Compound	Symmetry	Case	Method	Calculated direct band gap [eV]	measured
GaN₃ScY	P3m1	at the lattice parameters of YScInN₃	B3LYP	3.379	-
SSe₂TeZn₄	Cm	-	GGA-PBEsol	0.980	-
CdSnO3	C2/m	-	GGA-PBEsol	0.856	CdSnO3 (Pnma): band gap = 3.0 eV (powder)
monoclinic lanthanum tantalate	P2₁/c	+0.75% uniaxial strain parallel to [100]	GGA-PBEsol	3.528	-
AlAs₂Ga₂P	P3m1	-	PBE0@PBE	2.238	-
WMo3S6Se2	Pmm2	-	HSE06@PBE	1.770	-
GeO₄Si	P2₁	(001) biaxial strain, ε = -1%	GGA-PBEsol	4.139	-
ScNbO₄ (scandium niobate)	P-4m2	-	GW (G0W0 from PBE)	3.104	ScNbO4 (P2/c): optical gap = 4.8 eV (from a fit with excitons, not a Tauc plot, at room temperature, by diffuse reflectance, on a powder)